DFT results

Experimentally, BiCu3S3 (P212121) has a highest zone-centre phonon of 331 cm⁻¹ (film, Raman). According to DFT-PBEsol, BiCu3S3 (space group P212121) (remark: it relaxed far from the starting structure; without LO-TO splitting) has a highest zone-center phonon of 355 cm-1.
When ZrSiS (P4/nmm) is measured, the highest zone-centre phonon is 347 cm⁻¹ (tetragonal PbFCl-type, single crystal, 300 K, Raman spectroscopy). According to rev-vdW-DF2, ZrSiS (space group P4/nmm) (remark: without LO-TO splitting) has a highest zone-center phonon of 342 cm-1.
According to DFT-HSE06, sodium titanium oxide (Na₂Ti₃O₇) (space group P2₁/m) (remark: without LO-TO splitting) has a highest zone-center phonon of 934 cm-1.
Measurements on GaN (P63mc) find a highest zone-centre phonon of 692 cm⁻¹ (300 K, inelastic x-ray scattering). At the r²SCAN+rVV10 level, wurtzite GaN (space group P63mc) (remark: without LO-TO splitting) shows a highest zone-center phonon of 701 cm-1.
According to DFT (LDA), rocksalt LaS (space group Fm3̄m) (remark: without LO-TO splitting) has a highest zone-center phonon of 275 cm-1.
According to revTPSS, fluorite-type SrCl₂ (remark: without LO-TO splitting) has a highest zone-center phonon of 176 cm-1.
In experiments on CsBr (Pm-3m), the highest zone-centre phonon is 76.39 cm⁻¹ (measured phonon dispersion). According to revPBE, B2 CsBr (remark: without LO-TO splitting) has a highest zone-center phonon of 39 cm-1.
Measurements on LiYF4 (I41/a) find a highest zone-centre phonon of 447 cm⁻¹ (Raman). According to LAK, scheelite LiYF₄ (remark: without LO-TO splitting) has a highest zone-center phonon of 500 cm-1.